Computed values

Ti2Ag3 (I4/mmm, tetragonal) (at 10 GPa) was studied in PET-OMat-S (machine-learned potential), where its mean atomic volume equals 16 Å³/atom.
n = 3 Ruddlesden–Popper Sr4Ti3O10 was studied in DFT (PBEsol), where its mean atomic volume equals 12 Å³/atom.
Within r2SCAN meta-GGA, Nb2RuAl3 (P6_3/mmc, hexagonal) is found to have a mean atomic volume of 15 Å³/atom.
Experiment gives unstrained NbIr (P4/mmm) a volume of 15.68 Å³/atom (diffraction). Within r2SCAN meta-GGA, L10 NbIr (-2% uniaxial strain along [001]) is found to have a mean atomic volume of 16 Å³/atom.
D022 Pd3In (-1.5% uniaxial strain along [100]) was studied in PET-OMat-S (machine-learned potential), where its mean atomic volume equals 16 Å³/atom.
Ti2NiZn5 (I4/mmm, tetragonal) was studied in PET-OMat-S (machine-learned potential), where its mean atomic volume equals 14 Å³/atom.
Hf2Pt2S3Se5 (P3m1) (+1% uniaxial strain along [1-100]) was studied in HSE06+D3, where its mean atomic volume equals 23 Å³/atom.
In experiments on C6H3F3 (C2/c), the volume is 11.65 Å³/atom (233 K, diffraction). Within HSE06+D3, C6H3F3 (C2/c, monoclinic) is found to have a mean atomic volume of 11 Å³/atom.
ordered AlSe0.5S0.5 (R3m, rhombohedral) was studied in r²SCAN+D3(BJ), where its mean atomic volume equals 23 Å³/atom.
Within DFT-LDA, Al5SiS4 (I4/m, tetragonal) (at 12 GPa) is found to have a mean atomic volume of 15 Å³/atom.
YSc2Ga2N5 (I4/mmm) was studied in DFT (PBEsol), where its mean atomic volume equals 11 Å³/atom.
GdAgIn (P-62m) was studied in DFT (PBEsol), where its mean atomic volume equals 23 Å³/atom.
Within MS-PBEl, HfTiMo2N2 (Pm, monoclinic) is found to have a mean atomic volume of 13 Å³/atom.
Within DFT (PBEsol), ScAsRu2O6 (C2/m, monoclinic) is found to have a mean atomic volume of 11 Å³/atom.
Cs2AuBi (Cmcm, orthorhombic) was studied in HSE06 hybrid DFT, where its mean atomic volume equals 45 Å³/atom.
Within SevenNet-0+D3(BJ) (machine-learned potential), ordered Ga0.25Al0.75P (Pmm2, orthorhombic) (+1.5% biaxial strain in the (100) plane) is found to have a mean atomic volume of 21 Å³/atom.